sinoite (disilicon dinitride oxide)
functional: vdW-DF-cx
volume: 11.9 Å^3/atom
expt.: volume = 11.76 Å³/atom (diffraction)

HgCdSBr (space group Cmmm)
functional: B3LYP
volume: 31.2 Å^3/atom